Al2 N1 P1 (R3m), (0001) in-plane biaxial strain of +3%, no out-of-plane cell relaxation; PBEsol; strain energy E$_{s}$: 18.90 meV per atom; mean in-plane stress σ$_{∥}$ (positive = tensile): 6.654 GPa
As1 B1 In1 N1 (P3m1); rev-vdW-DF2; theoretical density: 5.971 g/cc; average nearest-neighbor distance ⟨d$_{NN}$⟩: 2.114 Å; a: 2.975 Å; cell length c: 15.57 Å; average distance from the As site to its 3 nearest neighbors: 2.031 Å
TeGeO4 (Cmmm); PBEsol; min. optical phonon freq. at Γ (imag. as negative): 70.10 1/cm
mercury magnesium telluride HgMgTe$_{2}$ (P6$_{3}$mc); PBE (remark: doubtful: the gap is so narrow that the bands may be inverted); harmonic mean of the directional hole effective masses: 0.096 mₑ
niobium molybdenum nitride NbMoN$_{2}$ (P$\bar{6}$m2), external pressure of 7.5 GPa; PBEsol; a: 2.870 Å; cell length c: 5.642 Å; theoretical density: 8.947 g/cc; average nearest-neighbor distance ⟨d$_{NN}$⟩: 2.167 Å; shortest bond length from Nb to its first coordination sphere: 2.194 Å; d$_{max}$ from Nb to its first coordination shell: 2.194 Å
Ge1 Hf1 O4 (Cmmm), uniaxial ε_[001] = -2.4%, ε$_{⊥}$ = 0; HSE06@PBE; calculated smallest direct gap: 3.381 eV
As5 In8 P3 (Pm), Pm ordered phase, 42% dissimilar pairs; LAK (remark: doubtful: it includes the strain energy of another functional's geometry); energy per atom referenced to the Amm2-ordered phase with 42% unlike pairs: 0.023 meV per atom
B27 TiSi; PET-OMat-S (machine-learned potential); min. optical phonon freq. at Γ (imag. as negative): 166.3 1/cm
titanium fluoride TiF (P4$_{2}$/mmc), external pressure of 10 GPa; PBEsol; mean atomic volume: 12.5 Å³ per atom
palladium cobalt silicide PdCoSi$_{2}$ (P4mm); SevenNet-0 (machine-learned potential) (remark: doubtful: it relaxed to a cell whose proportions differ from the given one's by over 8%); min. optical phonon freq. at Γ (imag. as negative): 32.22 1/cm
silver copper thallium sulfide AgCuTl$_{2}$S$_{4}$ (I$\bar{4}$); PBEsol (remark: doubtful); G$_{VRH}$: 18.20 GPa; Hill Young's modulus E$_{H}$: 49.75 GPa; C$_{11}$: 74.19 GPa; C$_{12}$: 56.01 GPa; C$_{13}$: 55.35 GPa; C$_{33}$: 78.18 GPa
C1 Hf4 N4 Ti1 (R3m); PBEsol; ΔE$_{f}$: -1.78 eV/atom
Fe3CdSn (R3m), -1.5% biaxial strain in the (0001) plane; PET-OMat-S (machine-learned potential); mean atomic volume: 15.6 Å³ per atom
C5 Ge3 Pb2 (C2); PBE; mean atomic volume: 14.5 Å³ per atom
hexagonal La$_{2}$O$_{2}$S; PBEsol; harmonic mean of the directional hole effective masses: 1.548 mₑ
tantalum niobium oxide TaNbO$_{5}$ (Pmn2$_{1}$), +3% isotropic strain within the (001) plane; SevenNet-0 (machine-learned potential); mean atomic volume: 14.9 Å³ per atom
face-centered cubic Sn; PBE; theoretical density: 7.039 g/cc; average nearest-neighbor distance ⟨d$_{NN}$⟩: 3.409 Å; a: 4.820 Å; average distance from the Sn site to its 12 nearest neighbors: 3.409 Å; vs lab value: Sn (β, white, I41/amd): density = 7298 kg/m³ (298 K)
cubic SrTiO3 (Pm-3m), on the lattice of BaTiO3; r2SCAN; electron band mass: 0.64 mₑ; vs lab value: SrTiO3 (Pm-3m): electron mass = 1.5 mₑ (a cyclotron mass, at a low temperature, by quantum oscillations, on electron-doped single crystals)
cadmium zinc telluride CdZnTe$_{2}$ (P$\bar{4}$m2); GW (G0W0 from PBE); calculated smallest direct gap: 1.329 eV
Pt2Si (I4/mmm); PBEsol; min. optical phonon freq. at Γ (imag. as negative): 140.8 1/cm
Mo1 S1 Te1, two-dimensional crystal, uniaxial ε = +1% along the shortest lattice translation; r2SCAN (remark: doubtful); electron affinity: 5.04 eV
As1 B1 (P6$_{3}$/mmc); LDA (remark: without LO-TO splitting); highest-frequency Γ mode without LO–TO splitting: 847 1/cm; vs lab value: As1 B1 (zinc blende, F-43m): highest zone-centre phonon = 698 cm⁻¹ (single crystal, 294 K, Raman spectroscopy)
Li2Pb (Fd-3m); PET-OMat-S (machine-learned potential); mean atomic volume: 21.3 Å³ per atom
Mn-Fe-Pt-Ni compound MnFe$_{2}$PtNi$_{8}$ (Pmmm); r2SCAN; magnetic moment: 1.30 Bohr magnetons per atom